First-principles data

Ca4N2HBr [R-3m] was studied in r2SCAN, where its me* equals 0.82 m_e.
W2SnS6 [P3m1] ((0001) plane strained biaxially by -2%) was studied in HSE06+D3(BJ), where its theoretical electronic band gap equals 0.4 eV.
Within PET-OMat-S (machine-learned potential), InGa4Sb2As3 [Imm2] is found to have a formation energy of -0.2 eV/atom.
carbon dioxide [R-3m] (at 0.5 GPa) was studied in HSE06+D3, where its theoretical Eg^dir equals 9.213 eV and its median energy of optical transitions equals 11.61 eV.
neptunium(III) fluoride [P63/m] was studied in HSEsol, where its largest atomic spin magnetic moment equals 3.495 Bohr magnetons.
Within HSE12s+SOC, HfZr3Sb2P2 [P3m1] ((10-10) plane strained biaxially by -0.5%) is found to have an electronic DOS in a window of about ±0.2 eV centered on the Fermi energy of 0.192 states/eV per atom.
ZnNiN [P4/mmm] was studied in WC, where its avg. Fermi velocity vF equals 2.900 10⁵ m/s.
Within PBEsol, Pb6S3SeTe2 [Cm] is found to have a cell volume per atom of 35 Å³ per atom.
Ti4GaC2Se [P-6m2] was studied in LDA (remark: doubtful: it includes the strain energy of another functional's geometry), where its formation energy equals -1.0 eV/atom.
Within rev-vdW-DF2, Hf2TaS2Se4 [P3m1] is found to have a formation energy of -1.3 eV/atom.
Hg2STe [I-42d] was studied in r2SCAN, where its cell volume per atom equals 31 Å³ per atom.
Within PET-OMat-S (machine-learned potential), Rb2K2MgP2 [R-3m] is found to have a polycrystalline shear modulus in the Voigt-Reuss-Hill approximation of 8.05 GPa, a VRH-averaged elastic modulus E of 20.20 GPa, a second-order elastic constant C11 of 24.42 GPa, a second-order elastic constant C12 of 9.81 GPa, a second-order elastic constant C13 of 5.47 GPa and a second-order elastic constant C33 of 33.73 GPa.
In the lab, ZrO (Fm-3m) shows a volume of 12.33 Å³/atom (diffraction). hexagonal zirconium(II) oxide [P-62m] was studied in BLYP, where its cell volume per atom equals 14 Å³ per atom.
Within HSEsol, Ta3O8 [Pmma] (+0.75% uniaxial strain along [010]) is found to have a theoretical electronic band gap of 0.0 eV.
Fe4Pt5Ni [P4/mmm] (at 1.5 GPa) was studied in PBEsol+DMFT, where its largest local d moment surviving at long times in the paramagnet equals 2.648 Bohr magnetons and its maximum equal-time d-shell moment equals 2.860 Bohr magnetons.
Sc2SnGeSb2Te8 [Pm] was studied in vdW-DF2 (remark: doubtful: it includes the strain energy of another functional's geometry), where its formation energy equals -0.4 eV/atom.
Within AM05, Mn4FePtCo4 [P4mm] is found to have a net magnetic moment μ of 2.0 μB per atom.
CdHgSe2 [Imma] was studied in vdW-DF-C09, where its electronic DOS in a window of about ±0.4 eV centered on the Fermi energy equals 0.229 states/eV per atom.
Within r2SCAN, Pb2HgSnS4 [R-3m] is found to have a formation energy of -0.5 eV/atom.
Within rVV10, Kr [P63/mmc] (+2% uniaxial strain along [1-100]) (remark: doubtful) is found to have a directional harmonic mean hole mass ⟨1/mh*⟩⁻¹ of 1.772 m_e.
Within r²SCAN+rVV10, Hf6CoSe2 [P-62m] is found to have a formation energy of -0.7 eV/atom.
Within RPA@r²SCAN, VMo2SiN2 [P4mm] is found to have a formation energy of -0.2 eV/atom.
Co2NiPd3 [P3m1] was studied in MGGAC, where its electronic DOS in a window of about ±0.2 eV centered on the Fermi energy equals 0.950 states/eV per atom, its spin polarization around the Fermi energy equals -68.92 % and its largest atomic spin magnetic moment equals 2.177 Bohr magnetons.
Within PBEsol+DMFT, monoclinic Cr3Te4 is found to have a theoretical electronic band gap of 0.0 eV.
CFN [Pmmn] (at 1.5 GPa) was studied in PBEsol+D3(BJ), where its theoretical Eg^dir equals 5.074 eV.
A 2D slab of chromium(III) oxide chloride (+1% in-plane uniaxial strain perpendicular to the shortest lattice vector) was studied in PBEsol+U, where its conduction band minimum below the vacuum level equals 5.2 eV.
Mg4ZnHgAs4 [P3m1] (-1.5% uniaxial strain parallel to [0001]) was studied in PBEsol, where its photon energy at which the absorption coefficient reaches 10 μm⁻¹ equals 1.374 eV, its R at 589 nm equals 44.93 %, its index of refraction at 589 nm equals 4.566, its extinction coefficient k at 589 nm equals 1.478, its index of refraction at 193 nm equals 0.868 and its extinction coefficient k at 193 nm equals 2.412.
Within LDA, strontium dioxide [Pnma] ((010) plane strained biaxially by +1%) is found to have a theoretical electronic band gap of 2.3 eV.
SnCd7Se4Te4 [Pm] was studied in rev-vdW-DF2, where its electronic DOS in a window of about ±0.4 eV centered on the Fermi energy equals 0.203 states/eV per atom.
When NpAs (Fm-3m) is measured, the ordered moment is 2.5 μB (for Np). Within HSE06, B2 neptunium monoarsenide is found to have an electronic DOS in a window of about ±0.2 eV centered on the Fermi energy of 0.628 states/eV per atom, a spin polarization around the Fermi energy of 93.32 % and a largest atomic spin magnetic moment of 3.810 Bohr magnetons.
Ti4RuRh [P4/mmm] was studied in SevenNet-0 (machine-learned potential), where its polycrystalline shear modulus in the Voigt-Reuss-Hill approximation equals 38.05 GPa, its VRH-averaged elastic modulus E equals 106.5 GPa, its second-order elastic constant C11 equals 228.2 GPa, its second-order elastic constant C12 equals 160.8 GPa, its second-order elastic constant C13 equals 153.3 GPa and its second-order elastic constant C33 equals 211.4 GPa.
carbon diselenide [Pnma] was studied in HSE06+D3, where its lattice parameter a equals 9.280 Å, its unit-cell edge length b equals 7.162 Å, its cell length c equals 6.049 Å, its density equals 2.808 g/cm³, its mean NN distance equals 1.688 Å and its distance from carbon to the closest atom in its first coordination shell equals 1.688 Å.